First-principles data

AlGa6As7 (space group Imm2, No. 44), neutral vacant gallium site (site 3 of 3), calculated in a cell of 28 atoms
functional: r2SCAN+D3(BJ)
calculated widest gap near the Fermi level: 0.708 eV
calculated gap between filled and empty levels: 0.000 eV

CuNO3 (space group R-3c)
functional: HSEsol
calculated widest gap near the Fermi level: 1.448 eV
calculated gap between filled and empty levels: 1.448 eV

AgBC4N4 (space group P-43m, No. 215), molybdenum at the silver position, on 1 of 4 sublattice sites
functional: HSE
calculated widest gap near the Fermi level: 2.171 eV
net spin moment of the cell: 1 μB
largest spin moment on one atom: 0.370 μB

Mo3WSe6Te2 (space group Imm2, No. 44), neutral vacant selenium site (site 2 of 3), calculated in a cell of 24 atoms
functional: HSE
calculated widest gap near the Fermi level: 0.492 eV
calculated gap between filled and empty levels: 0.492 eV

Sn2Pb3MgTe6 (space group P-1, No. 2)
functional: TASK
calculated widest gap near the Fermi level: 1.301 eV
calculated gap between filled and empty levels: 1.301 eV

scheelite-type VScO4 (space group I41/a, No. 88), hafnium at the vanadium position, on 1 of 10 sublattice sites
functional: GGA-PBEsol
calculated widest gap near the Fermi level: 2.322 eV
calculated gap between filled and empty levels: 0.000 eV
lab value: undoped VScO4 (I41/amd): optical gap 3.49 eV (77 K, lowest band of the luminescence excitation spectrum)

Zn5CdMgO7 (space group R3m, No. 160), neutral vacant oxygen site (site 2 of 7), calculated in a cell of 42 atoms
functional: N12-SX
calculated widest gap near the Fermi level: 1.515 eV
calculated gap between filled and empty levels: 1.515 eV

YLiS2 (space group I41/amd, No. 141), neutral vacant yttrium site, calculated in a cell of 32 atoms
functional: GGA-PBEsol
remark: doubtful: the moment doesn't fit the electron count, so bands are partly filled on this k-mesh
calculated widest gap near the Fermi level: 1.876 eV
calculated gap between filled and empty levels: 0.000 eV

TiS2I2, chlorine at the sulfur position (site 1 of 2) in a sheet, on 1 of 12 sublattice sites
functional: r²SCAN
calculated widest gap near the Fermi level: 0.567 eV
calculated gap between filled and empty levels: 0.567 eV

Cu2CdSiSSe3 (space group Cm), Cl substituting for S, 1 in 4
functional: GGA-PBEsol
calculated widest gap near the Fermi level: 0.459 eV
calculated gap between filled and empty levels: 0.000 eV

Al2Te2BrI (space group Cm, No. 8), arsenic at the tellurium position (site 1 of 2), on 1 of 12 sublattice sites
functional: TASK
calculated widest gap near the Fermi level: 3.043 eV
calculated gap between filled and empty levels: 0.000 eV

Cd3Mg3S2Te4 (space group P1, No. 1)
functional: r2SCAN+D3(BJ)-ATM
calculated widest gap near the Fermi level: 1.708 eV
calculated gap between filled and empty levels: 1.708 eV

TiHfSi2O8 (space group Immm, No. 71), neutral silicon-on-titanium antisite defect, calculated in a cell of 48 atoms
functional: LC-ωPBE
calculated widest gap near the Fermi level: 8.726 eV
calculated gap between filled and empty levels: 8.726 eV

Zn2Mg2CsAs3 (space group P-4m2, No. 115)
functional: MN15
calculated widest gap near the Fermi level: 2.628 eV
calculated gap between filled and empty levels: 2.628 eV

CsKCdPb (space group Ama2)
functional: HSE
calculated widest gap near the Fermi level: 0.413 eV
calculated gap between filled and empty levels: 0.413 eV

perovskite SnCaO3
functional: HSE
calculated widest gap near the Fermi level: 4.186 eV
calculated gap between filled and empty levels: 4.186 eV
lab value: band gap 4.4 eV (orthorhombic perovskite)

ordered ZnS0.625Se0.375 (space group R3m, No. 160), neutral vacant selenium site (site 3 of 3), calculated in a cell of 48 atoms
functional: MN15
calculated widest gap near the Fermi level: 3.744 eV
calculated gap between filled and empty levels: 3.744 eV

FeKSSe (space group P2, No. 3), neutral vacant potassium site (site 1 of 2), calculated in a cell of 48 atoms
functional: SCAN+rVV10
calculated widest gap near the Fermi level: 1.009 eV
calculated gap between filled and empty levels: 0.000 eV

AlIn5As6 (space group R3, No. 146)
functional: HSE
calculated widest gap near the Fermi level: 0.781 eV
calculated gap between filled and empty levels: 0.781 eV

Sc2S3 (space group Fddd, No. 70)
functional: DD-RSH-CAM
calculated widest gap near the Fermi level: 2.321 eV
calculated gap between filled and empty levels: 2.321 eV
lab value: band gap 2.53 eV (powder, diffuse reflection spectroscopy)

V2MgO6 (space group C2/m, No. 12)
functional: r²SCAN
calculated widest gap near the Fermi level: 2.953 eV
calculated gap between filled and empty levels: 2.953 eV

CuKCs4O2Se (space group P4/mmm, No. 123), iodine at the selenium position, on 1 of 4 sublattice sites
functional: r2SCAN+D4
remark: doubtful: the moment doesn't fit the electron count, so bands are partly filled on this k-mesh
calculated widest gap near the Fermi level: 0.725 eV
calculated gap between filled and empty levels: 0.000 eV

chalcopyrite InAgS2 (space group I-42d, No. 122)
functional: HSE
calculated widest gap near the Fermi level: 1.516 eV
calculated gap between filled and empty levels: 1.516 eV
lab value: band gap 1.9 eV (chalcopyrite, 298 K, low-temperature form)

beta-B3Si, sulfur at the silicon position (site 2 of 2), on 1 of 8 sublattice sites
functional: GGA-PBEsol
calculated widest gap near the Fermi level: 0.677 eV
calculated gap between filled and empty levels: 0.677 eV
lab value: undoped B3Si (Imma): band gap 2.0 eV (diffuse reflectance)